Computed values

RuRh8(100) surface [I4/mmm], 16.0 Å slab by MS0 → density of states within about 0.2 eV of the Fermi level 1.171 states/eV per atom
Ru3Rh [P-6m2], Ag_{Ru} (site 3 of 5), doped with 2.78% silver by GGA-PBEsol → density of states within about 0.4 eV of the Fermi level 0.949 states/eV per atom
Hf3Pd5 [P4/mmm], (110) surface, 4.8 Å film by r2SCAN+D3(BJ)-ATM → density of states within about 0.2 eV of the Fermi level 0.817 states/eV per atom
NaLuSO [Fdd2] by HSE06 hybrid DFT (remark: doubtful: the cell's symmetry or starting geometry may have kept it from a lower structure) → volume 17.3 Å³/atom
Ta2Al [I4_1/amd] by v2-sregTM → density of states within about 0.4 eV of the Fermi level 0.521 states/eV per atom
Fe3Co3Pt2 [Fmmm] by N12 → volume 12.1 Å³/atom
K2SbBr5(001) surface [C2], 15.7 Å slab by DFT-LDA → electron affinity 4.35 eV
Zr2MnIr2NiAl2 [P-4m2], neutral Ir vacancy (site 2 of 2), 32-atom cell by GGA-PBEsol → density of states within about 0.4 eV of the Fermi level 0.601 states/eV per atom, spin polarisation near the Fermi level -12.84 %, net spin moment of the cell 2.404 μB, largest spin moment on one atom 2.779 μB
Cu3Au-type CrPt3 by GGA-PBEsol → lattice constant a 3.862 Å [observed: a = 3.874 Å (quoted Cr-Cr distance along the cube edge)]
GaAl5P6 [R3], Pb_{Al} (site 2 of 3), 1 in every 20 substituted by DD-RSH-CAM → calculated widest gap near the Fermi level 1.178 eV, net spin moment of the cell 1 μB, largest spin moment on one atom 0.110 μB
Ta5Ga3, (100)-oriented film, approximately 10 Å thick, with In on the outermost Ga sites by r2SCAN meta-GGA → work function 4.32 eV
A15 Ti3Ir, Mo_{Ir}, 1 in every 8 substituted by GGA-PBEsol → substitution energy 2.57 eV
Ti3SnN [Cmcm] by TASK → density of states within about 0.4 eV of the Fermi level 0.558 states/eV per atom
NiAl6(0001) surface [R-3], 11.2 Å slab by PET-OMat-S (machine-learned potential) → surface energy 0.80 J/m2
Ge2Si(001) surface [C2], slab thickness 12.1 Å, H-passivated by HISS → calculated band gap 2.25 eV
FeCo7(11-20) surface [P-6m2], 3.7 Å slab by HISS → calculated band gap 0.00 eV
Sc3C2 [R-3c], Lu_{Sc}, 1 in every 18 substituted by GGA-PBEsol → density of states within about 0.4 eV of the Fermi level 0.650 states/eV per atom
CaZnSn(10-10) surface [P6_3mc], 16.0 Å slab by GGA-PBEsol → density of states within about 0.2 eV of the Fermi level 0.396 states/eV per atom
Ba2Cu3BiO6(101) surface [P4/mmm], 3.7 Å slab by HSE06 hybrid DFT → calculated band gap 0.00 eV
TaWMo4P6 [P1], P_{Mo}[0] (site 3 of 4), 36-atom supercell, elemental reference states by HSE06 hybrid DFT (remark: doubtful: it includes the strain energy of another functional's geometry) → formation energy 3.88 eV
Mg8Al15Ge [C2] by HISS → density of states within about 0.4 eV of the Fermi level 0.366 states/eV per atom
ZrNiGe(001) surface [P4/nmm], 12.8 Å slab by HSEsol (remark: doubtful: it includes the strain energy of another functional's geometry) → surface energy 1.53 J/m2
MgAg8In2(100) surface [C2/m], 21.5 Å slab by r2SCAN meta-GGA → work function 4.14 eV
Sc4C2F3, P substituting for C in a sheet, 1 in 8 by GGA-PBEsol (remark: doubtful) → work function 3.83 eV